zinc-blende MnSe (F-43m): calculated and measured properties

Néel temperature: lab: 110 K (zincblende) | calculated: r²SCAN 94 K
Curie-Weiss temperature: lab: -444 K (β, zincblende) | calculated: r²SCAN -708 K
Volume: lab: 24.64 Å³/atom (diffraction) | calculated: HSE06 25.76 Å³/atom; SevenNet-l3i5 (machine-learned potential) 26.22 Å³/atom; PBEsol 24.57 Å³/atom; PBE 24.42 Å³/atom; r²SCAN 24.91 Å³/atom; r2SCAN+rVV10 24.51 Å³/atom